First-principles data

Crystal, Space group, Case, experiment, Theory, Compression modulus [GPa]
coloradoite (mercury telluride), -, -, bulk modulus 42.2 GPa (quoted from Landolt-Börnstein), PET-MAD-S 1.6 (machine-learned potential), 38
Sn3SiO8, Immm, -, -, PBE, 175
TiAl3-type Pd3In, I4/mmm, started as I4/mmm (form 2), -, r2SCAN, 161
GaBP2, P3m1, -, -, r2SCAN, 113
Y6ScAlN8, C2/m, -, -, PBEsol, 178
TaMoC2, P4/mmm, at the lattice parameters of ZrTaC2, -, r2SCAN, 209
hexagonal gallium nitride, -, -, bulk modulus 203 GPa (wurtzite), PBEsol, 188
WC-type hafnium monosulfide, -, -, -, LDA, 182